CdCaSi (space group F-43m) / hybrid DFT (HSE06) / computed band gap 1.01 eV
TiSe (space group P-6m2) / BEEF-vdW / volume 17.4 Å³ per atom [observed: TiSe (P63/mmc): volume = 17.06 Å³/atom (diffraction)]
GaTi2O (space group R3m) / TM (remark: doubtful: the cell isn't fully relaxed) / volume 12.7 Å³ per atom
BaPt (space group R-3m) / DFT (PBEsol) (remark: doubtful) / density of states within about 0.2 eV of the Fermi level 0.854 states/eV per atom / mean Fermi velocity 2.415 10⁵ m/s / Drude plasma energy (mean over directions) 2.071 eV / Drude plasma energy (along c) 2.652 eV
Ti2HfN2 (space group Immm) / hybrid DFT (HSE06) / bulk modulus 218 GPa
Ba4Li3AgAs4 (space group Imm2) / PET-OMat-S+D3(BJ) (machine-learned potential) / volume 26.6 Å³ per atom
CuPS (space group Pmn21) / MACE-MPA-0 (machine-learned potential) (remark: without LO-TO splitting) / highest zone-center phonon frequency 382 cm⁻¹
ordered ZnSe0.5Te0.5 (space group P-4m2), +1.5% [001] uniaxial strain / HSE03 / computed band gap 1.72 eV [observed: unstrained ZnSe0.5Te0.5 (alloy, F-43m): band gap = 2.12 eV]
Co6VTa (space group Cmmm) / DFT (PBEsol) / computed band gap 0.00 eV
scheelite-type CaMoO4 (space group I41/a) / PET-OMAD-S (machine-learned potential) (remark: without LO-TO splitting) / highest zone-center phonon frequency 863 cm⁻¹ [observed: highest zone-centre phonon = 877 cm⁻¹ (Raman spectroscopy)]
HfSe2 (space group Fddd) / hybrid DFT (HSE06) / computed band gap 1.11 eV [observed: HfSe2 (1T octahedral layered, P-3m1): band gap = 1.13 eV]
PbZn4S2Se3 (space group R3m), on the lattice of HgZn4S2Se3 / hybrid DFT (HSE06) (remark: without LO-TO splitting) / highest zone-center phonon frequency 363 cm⁻¹
Ba2GeO4 (space group I4/mmm) / r2SCAN+D3(BJ)-ATM / volume 14.7 Å³ per atom
LuLaS3 (space group Pnma) / DFT (PBEsol) / lowest optical phonon at the zone centre (negative if imaginary) 37.01 cm⁻¹
InAs (space group P4/nmm) / r2SCAN+rVV10 / volume 24.3 Å³ per atom [observed: InAs (F-43m): volume = 27.79 Å³/atom (diffraction)]
SnGe (space group P3m1), +0.75% biaxial strain in the (11-20) plane / DFT (PBEsol) (remark: without LO-TO splitting) / highest zone-center phonon frequency 244 cm⁻¹
AuPdSn (space group P4/nmm), on the lattice of AuInSn / DFT (r2SCAN) (remark: doubtful: a control may not isolate what it is meant to, or may not be quite as described) / resistivity times mean free path, ρλ (along c) 13.01 10⁻¹⁶ Ω m²
Bi2Ca4O (space group I4/mmm) / DFT (r2SCAN) (remark: without LO-TO splitting) / highest zone-center phonon frequency 316 cm⁻¹
ordered Hf0.75Ti0.25N (space group Cmmm) / DFT (r2SCAN) / electron-phonon coupling constant λ 0.904 / electrons' mean free path at 300 K 3.471 nm
GaAl3N4 (space group Amm2), -1.5% biaxial strain in the (001) plane / DFT (r2SCAN) / energy relative to the unstrained cell 4.761 meV/atom / mean in-plane stress, positive in tension -4.701 GPa
PtNb4 (space group R-3m) / hybrid DFT (HSE06) / formation energy -0.25 eV per atom
Zn2MgS3 (space group P3m1), at a pressure of 0.5 GPa / r2SCAN-L / volume 20.4 Å³ per atom
Pb2MnSc3 (space group P-3m1) / DFT (LDA) / net magnetic moment 0.34 μB per atom
Cu5Ni (space group P2/m) / optB86b-vdW / density of states within about 0.2 eV of the Fermi level 0.421 states/eV per atom